Computed values

LDA gives a Hg-on-Al substitution (next to 2 As and 2 P) in Al$_4$PAs$_3$ (#38) (1 out of 32) a calculated maximum bandgap in the neighbourhood of the Fermi energy of 1.151 eV and a calculated energy of the lowest unoccupied state relative to the highest occupied state of 0.000 eV.

PBE gives Ag2PbSnSe4 (I-4) a calculated maximum bandgap in the neighbourhood of the Fermi energy of 0.494 eV and a calculated energy of the lowest unoccupied state relative to the highest occupied state of 0.494 eV.

HSE06@PBE predicts that a neutral S vacancy (next to 3 Cd and 1 Hg) in MgCdHgS$_3$ (#156) (24-atom supercell) has a calculated maximum bandgap in the neighbourhood of the Fermi energy of 2.204 eV and a calculated energy of the lowest unoccupied state relative to the highest occupied state of 2.204 eV.

LDA gives a neutral Ge antisite on the Sb site (site 1 of 2) in GST-124 (#160) (28-atom supercell) a calculated maximum bandgap in the neighbourhood of the Fermi energy of 0.233 eV and a calculated energy of the lowest unoccupied state relative to the highest occupied state of 0.000 eV.

HSE06@PBE gives a Pb-on-Ba substitution in Ba$_3$W$_2$O$_9$ (#167) (1 out of 6) a calculated maximum bandgap in the neighbourhood of the Fermi energy of 5.184 eV and a calculated energy of the lowest unoccupied state relative to the highest occupied state of 5.184 eV.

PBE0@PBE gives an In-on-Ga substitution (next to 4 As) in Ga$_2$AlSbAs$_2$ (#44) (1 out of 10) a calculated maximum bandgap in the neighbourhood of the Fermi energy of 1.673 eV and a calculated energy of the lowest unoccupied state relative to the highest occupied state of 1.673 eV.

PBEsol predicts that a neutral Sn vacancy in a sheet of SnBiSbTe4 (28-atom cell) (remark: doubtful: the moment doesn't fit the electron count, so bands are partly filled on this k-mesh) has a calculated maximum bandgap in the neighbourhood of the Fermi energy of 0.573 eV and a calculated energy of the lowest unoccupied state relative to the highest occupied state of 0.000 eV.

Measurements on undoped CuTaO3 (R-3c) find a band gap of 2.23 eV (powder, diffuse reflectance). r²SCAN predicts that a neutral O vacancy (2-fold site) in CuTaO3 (Cmcm) (30-atom cell) (remark: doubtful: it relaxed to a cell whose proportions differ from the given one's by over 8%) has a calculated maximum bandgap in the neighbourhood of the Fermi energy of 1.502 eV and a calculated energy of the lowest unoccupied state relative to the highest occupied state of 1.502 eV.

Experimentally, undoped SrBiO2Cl (Cmcm) has a band gap of 3.5 eV (powder). HSE06 gives a Se-on-Cl substitution in SrBiO$_2$Cl (#63) (doped with 25% selenium) a calculated maximum bandgap in the neighbourhood of the Fermi energy of 2.892 eV, a calculated energy of the lowest unoccupied state relative to the highest occupied state of 1.246 eV, a total spin magnetic moment of the cell of 1 μB and a maximum local spin moment of 0.469 μB.

HSE06+D3(BJ) predicts that Cd$_3$HgZnSe$_5$ (#1) has a calculated maximum bandgap in the neighbourhood of the Fermi energy of 1.226 eV and a calculated energy of the lowest unoccupied state relative to the highest occupied state of 1.226 eV.

PBE predicts that a Te-on-As substitution in In$_2$AlP$_2$As (#156) (1 out of 4) has a calculated maximum bandgap in the neighbourhood of the Fermi energy of 0.453 eV and a calculated energy of the lowest unoccupied state relative to the highest occupied state of 0.000 eV.

r²SCAN predicts that a neutral Cd vacancy (site 4 of 6) in Cd$_3$SSe$_2$ (#8) (36-atom supercell) (remark: doubtful: the moment doesn't fit the electron count, so bands are partly filled on this k-mesh) has a calculated maximum bandgap in the neighbourhood of the Fermi energy of 1.187 eV and a calculated energy of the lowest unoccupied state relative to the highest occupied state of 0.000 eV.

HSE06@PBE gives a neutral As antisite on the P site (site 2 of 2) in In$_2$Ga$_2$P$_3$As (#25) (32-atom supercell) a calculated maximum bandgap in the neighbourhood of the Fermi energy of 1.300 eV and a calculated energy of the lowest unoccupied state relative to the highest occupied state of 1.300 eV.

In the lab, undoped CdZnSe2 (alloy, F-43m) shows a band gap of 2.1 eV (experimental value quoted from Adachi's 2009 compilation). r²SCAN+D3(BJ)-ATM predicts that As substituting for Se (next to 1 Cd and 3 Zn) in CdZnSe2 (P3m1) (1 in 18) has a calculated maximum bandgap in the neighbourhood of the Fermi energy of 1.259 eV and a calculated energy of the lowest unoccupied state relative to the highest occupied state of 0.000 eV.

SCAN predicts that germanium(IV) nitride (#220) has a calculated maximum bandgap in the neighbourhood of the Fermi energy of 1.970 eV and a calculated energy of the lowest unoccupied state relative to the highest occupied state of 1.970 eV.

PBEsol0 predicts that Si substituting for N in H4NF (P63mc) (1 in 6) has a calculated maximum bandgap in the neighbourhood of the Fermi energy of 5.556 eV, a calculated energy of the lowest unoccupied state relative to the highest occupied state of 0.000 eV, a total spin magnetic moment of the cell of 1 μB and a maximum local spin moment of 0.106 μB.

LDA gives Ge3SiO8 (P2/m) a calculated maximum bandgap in the neighbourhood of the Fermi energy of 1.672 eV and a calculated energy of the lowest unoccupied state relative to the highest occupied state of 1.672 eV.

r²SCAN gives a F-on-O substitution (site 4 of 8) in SnGeSi$_2$O$_8$ (#6) (doped with 6.25% fluorine) a calculated maximum bandgap in the neighbourhood of the Fermi energy of 2.586 eV and a calculated energy of the lowest unoccupied state relative to the highest occupied state of 0.000 eV.

HSE06@PBE predicts that a neutral Se vacancy (next to 1 Bi and 5 Sb) in a sheet of BiSb$_3$Se$_2$Te$_4$ (20-atom supercell) has a calculated maximum bandgap in the neighbourhood of the Fermi energy of 0.570 eV and a calculated energy of the lowest unoccupied state relative to the highest occupied state of 0.532 eV.

Experiment gives undoped ZnS (4H, P63mc) a band gap of 3.85 eV. HSE06 gives a neutral S vacancy (site 1 of 2) in 4H-zinc(II) sulfide (32-atom supercell) a calculated maximum bandgap in the neighbourhood of the Fermi energy of 2.505 eV and a calculated energy of the lowest unoccupied state relative to the highest occupied state of 2.505 eV.

As measured, undoped CdAl2S4 (tetragonal, I-4) has a band gap of 4.2 eV (approximate). PBEsol predicts that As substituting for S in spinel CdAl2S4 (Fd-3m) (12.5% As) has a calculated maximum bandgap in the neighbourhood of the Fermi energy of 1.001 eV and a calculated energy of the lowest unoccupied state relative to the highest occupied state of 0.000 eV.

Experimentally, undoped AlAs (sphalerite, F-43m) has a band gap of 2.23 eV (298 K). r²SCAN+D3(BJ) gives a neutral Al vacancy in wurtzite aluminium arsenide (#186) (48-atom supercell) a calculated maximum bandgap in the neighbourhood of the Fermi energy of 1.871 eV and a calculated energy of the lowest unoccupied state relative to the highest occupied state of 0.000 eV.

Measurements on SnSSe (alloy, P-3m1) find a band gap of 1.59 eV (nanostructure, diffuse reflectance). PBE predicts that SnSSe (#160) has a calculated maximum bandgap in the neighbourhood of the Fermi energy of 0.511 eV and a calculated energy of the lowest unoccupied state relative to the highest occupied state of 0.511 eV.

As measured, unstrained GaP (zincblende, F-43m) has a band gap of 2.27 eV (300 K). r²SCAN predicts that gallium(III) phosphide (#166) (biaxially strained by +0.75% in the (0001) plane) has a calculated maximum bandgap in the neighbourhood of the Fermi energy of 1.117 eV and a calculated energy of the lowest unoccupied state relative to the highest occupied state of 1.117 eV.